Simulation summary

- trigonal lead chromium oxide PbCr2O6 in P-31m, No. 162: DFT (PBEsol) (remark: without LO-TO splitting) highest phonon wavenumber at q = 0 (without LO–TO splitting) 638 cm-1
- hexagonal YSeF in P63/mmc, No. 194: DFT (r2SCAN) lowest zone-center optical phonon frequency (negative if imaginary) 103.5 cm-1, mean κ_lat (T = 300 K) 5.197 W/(m·K), κL (⊥ c, 300 K) 4.982 W/(m·K), κph ∥ c at 300 K 5.626 W/(m·K), isotopically pure lattice thermal conductivity κ_pure at 300 K, averaged over x, y and z 5.316 W/(m·K)
- monoclinic magnesium cadmium selenide MgCdSe2 in Cm, No. 8: WC enthalpy of formation -0.92 eV/atom
- tetragonal aluminum antimonide AlSb in P42/mnm, No. 136: RS-DDH calculated energy gap 1.23 eV; vs observed: AlSb (sphalerite, F-43m): band gap = 1.58 eV (300 K, indirect)
- trigonal cadmium mercury zinc telluride Cd3HgZn2Te6 in P3m1, No. 156, external pressure of 0.5 GPa: hybrid DFT (HSE06) volume change -1.164 %
- orthorhombic MoPAs in Cmc21, No. 36: MACE-MPA-0 (machine-learned potential) bulk modulus K 152 GPa
- orthorhombic gallium aluminum nitride GaAl2N3 in Imm2, No. 44, external pressure of 9 GPa: hybrid DFT (HSE06) calculated energy gap 4.57 eV; vs observed: GaAl2N3 (alloy, P63mc): band gap = 4.87 eV (film, optical transmittance and reflectance)
- hexagonal Hf-Au-Al compound HfAuAl in P-62m, No. 189: SCAN electronic density of states near the Fermi level (within about 0.2 eV) 0.319 states/eV per atom
- monoclinic tin silicide SnSi3 in Cm, No. 8, ε_biax = +1.5% in the (001) plane: hybrid DFT (HSE06) calculated energy gap 0.82 eV
- tetragonal Ga4SnSb2Te in I-42m, No. 121, external pressure of 8 GPa: DFT (r2SCAN) lattice parameter a 5.916 angstrom, cell parameter along the c axis 11.88 angstrom, mass density 6.143 g/cc, mean distance to the closest neighbouring atom 2.543 angstrom, minimum first-shell coordination distance d_min of Te 2.624 angstrom, distance from Te to its farthest first-shell neighbor 2.624 angstrom
- hexagonal indium oxide In2O3 in P63/mmc, No. 194, external pressure of 4 GPa: DFT (r2SCAN) atomic volume 13.1 Å³ per atom; vs observed: In2O3 (R-3c) at ambient pressure: volume = 12.61 Å³/atom (diffraction)
- tetragonal copper indium gallium selenide Cu2InGaSe4 in I-4, No. 82, +2% uniaxial deformation along [110], cell otherwise fixed: DFT (LDA) calculated energy gap 0.00 eV
- trigonal hafnium zirconium titanium sulfide HfZrTiS6 in P3m1, No. 156, uniaxially strained by -1.5% along [11-20]: r2SCAN+D3(BJ) atomic volume 21.2 Å³ per atom
- Cd4Zn2SeS3Te2 in C2: r2SCAN+D4 me* 0.13 m_0
- monoclinic ZrPt2S4Se2 in Cm, No. 8: rev-vdW-DF2 G_Hill 19.25 GPa, E_VRH 49.91 GPa, Poisson's ratio (Voigt–Reuss–Hill average) 0.296
- D019 MoCo3: DFT (r2SCAN) (remark: without LO-TO splitting) highest phonon wavenumber at q = 0 (without LO–TO splitting) 294 cm-1
- cubic Sr-Mg-Sc compound SrMg4Sc in F-43m, No. 216, uniaxially strained by +1.6% along [110]: DFT (r2SCAN) mass density 2.338 g/cc, mean distance to the closest neighbouring atom 3.205 angstrom, minimum first-shell coordination distance d_min of Sc 3.543 angstrom, distance from Sc to its farthest first-shell neighbor 3.773 angstrom, average Poisson strain -0.345 %
- hexagonal barium calcium chloride Ba2CaCl6 in P-62m, No. 189, constrained to the Ba2SrCl6 lattice: r2SCAN+D3(BJ) low-frequency dielectric constant 12.4
- orthorhombic cesium selenide Cs2Se in Fdd2, No. 43: PET-OMat-S (machine-learned potential) atomic volume 50.8 Å³ per atom
- rhombohedral hafnium nitride Hf3N in R-3c, No. 167: DFT (r2SCAN) phonon resistivity ρph perpendicular to c at T = 300 K 100.3 μΩ-cm, phonon-induced electrical resistivity in the c direction at 300 K 48.77 μΩ-cm, electron-phonon coupling parameter 0.576, electron MFP at 300 K 2.456 nm
- hexagonal strontium palladium copper arsenide Sr2PdCuAs2 in P-6m2, No. 187: PET-MAD-S 1.6 (machine-learned potential) atomic volume 23.1 Å³ per atom
- rhombohedral calcium manganese fluoride CaMnF6 in R-3, No. 148, ε_biax = +1% in the (0001) plane: WC largest on-site spin moment 2.650 μB
- WTa2Mo3 in Cmm2: SevenNet-l3i5 (machine-learned potential) atomic volume 16.6 Å³ per atom
- monoclinic Li4Sr3SnGeN6 in Cm, No. 8: hybrid DFT (HSE06) atomic volume 13.6 Å³ per atom
- orthorhombic GeAsSe in Pnna, No. 52, ε_biax = +3% in the (001) plane: HSE06+D3(BJ) calculated energy gap 1.95 eV
- tetragonal Au-Ag-In compound AuAgIn4 in P4/mmm, No. 123: HSEsol calculated energy gap 0.00 eV
- cubic Mg2Ge: DFT (LDA) G_Hill 45.72 GPa, E_VRH 108.0 GPa, C11 118.7 GPa, C12 25.29 GPa, C44 45.07 GPa, Poisson's ratio (Voigt–Reuss–Hill average) 0.181; vs observed: shear modulus = 46.9 GPa (single crystal, isotropic average of measured single-crystal elastic constants), C11 = 117.9 GPa, C12 = 23 GPa (sound velocities), C44 = 46.5 GPa
- monoclinic lithium copper oxide Li5CuO4 in C2/m, No. 12: PBEsol+U lowest zone-center optical phonon frequency (negative if imaginary) 242.0 cm-1
- orthorhombic Ag2CdHfSe2Te2 in Fmm2, No. 42: hybrid DFT (HSE06) lattice parameter a 8.785 angstrom, lattice parameter b 8.972 angstrom, cell parameter along the c axis 12.60 angstrom, mass density 6.152 g/cc, mean distance to the closest neighbouring atom 2.645 angstrom
- tetragonal CsRbCdZrO4 in I-4, No. 82: MACE-MPA-0 (machine-learned potential) (remark: doubtful: the cell and its end members may not have kept one structure) ΔH_mix relative to Rb2CdZrO4 (I-4) and Cs2CdZrO4 (I-4) 8.558 meV per atom
- tetragonal Mo-Au compound Mo7Au in P4/mmm, No. 123: DFT (PBEsol) electronic density of states near the Fermi level (within about 0.2 eV) 0.862 states/eV per atom
- rhombohedral InGa3P3Sb in R3m, No. 160, ε_biax = +0.5% in the (0001) plane: DFT (PBEsol) (remark: without LO-TO splitting) highest phonon wavenumber at q = 0 (without LO–TO splitting) 356 cm-1